According to r2SCAN+rVV10, indium mononitride [P6_3mc] has a rigidity modulus of 55 GPa and a Young's modulus (Y) of 145 GPa.
At the r2SCAN meta-GGA level, MnAl2GeN4 [Pmn2_1] shows a maximum local magnetic moment of 3.92 μ_B, a μ_0M_s of 0.00 T and an energy by which FM order is favored over the best competing order of -22 meV per magnetic atom.
According to r2SCAN+rVV10, the titanium aluminum nitride Ti3Al2N2 [R-3m] has a formation enthalpy of -1.3 eV per atom.
At the r2SCAN meta-GGA level, Sr31Mg16Sb32 [Cm] shows a mass density of 4.28 g cm⁻³, an E_hull (compound itself excluded from the hull) of 29 meV atom⁻¹, a cohesion energy of 3.17 eV per atom and a DOS(EF) of 0.23 per eV per atom.
At the r2SCAN+rVV10 level, a (123)-oriented surface of barium magnesium fluoride Ba6Mg7F26 [Immm] shows an ionization energy of 8.2 eV.
At the r2SCAN meta-GGA level, AcWO4Cl [C2/m] shows a net magnetic moment μ of 0.0 Bohr magnetons per atom.
According to r2SCAN meta-GGA, iron monoaluminide [R-3m] (remark: the magnetic order is undecided) has a maximum local magnetic moment of 2.65 μ_B, a μ_0M_s of 1.02 T, an unsigned degree of spin polarisation at EF of 72 % and an energy by which FM order is favored over the best competing order of 3 meV per magnetic atom. When FeAl (Pm-3m) is measured, the ordered moment is 0 μB (for Fe).
According to r2SCAN meta-GGA, Cu3WSbSe3 [R3m] (elements: metals) (remark: another defect is cheaper) has a lowest antisite pair formation energy of 2.74 eV.
According to r2SCAN meta-GGA, Be3GePN5 [C2] has a theoretical Eg^dir of 4.13 eV.
According to r2SCAN meta-GGA, barium disilicate [P2_1/c] has a rigidity modulus of 61 GPa and a Young's modulus (Y) of 149 GPa.
According to r2SCAN meta-GGA, La2CdNiO6 [P21/c] has a formation enthalpy of -2.4 eV per atom.
According to r2SCAN meta-GGA, Li2VF6 [C2/m] has a volume of 11 Å³/atom.